| formula | symmetry | experimental value | functional | calculated Eg^dir [eV] | density ρ [g/cm3] | decomposition energy (negative if stable) [meV/atom] |
|---|---|---|---|---|---|---|
| Ca2Bi2Se5 | #164 | - | HSE06 hybrid DFT | 1.86 | 5.64 | 13 |
| ordered Cd0.25Zn0.75S | #31 | Cd0.25Zn0.75S (alloy, P63mc): band gap 3.2 eV (film, optical absorption) | HSE06 hybrid DFT | 2.96 | 4.27 | 8 |